DFT results

compound & symmetry & functional & bulk modulus [GPa] & experiment \\
\hline
triclinic Ti11O18 & P1 & DFT-r2SCAN & 206 & - \\
wolframite-type indium niobate & - & r2SCAN+rVV10 & 185 & bulk modulus = 179 GPa (powder, synchrotron X-ray diffraction under pressure) \\
La4Zr3O12 & R-3 & DFT-r2SCAN & 148 & - \\
trigonal barium disilicide & P-3m1 & DFT-r2SCAN & 55 & BaSi2 (Pnma): bulk modulus = 27.9 GPa \\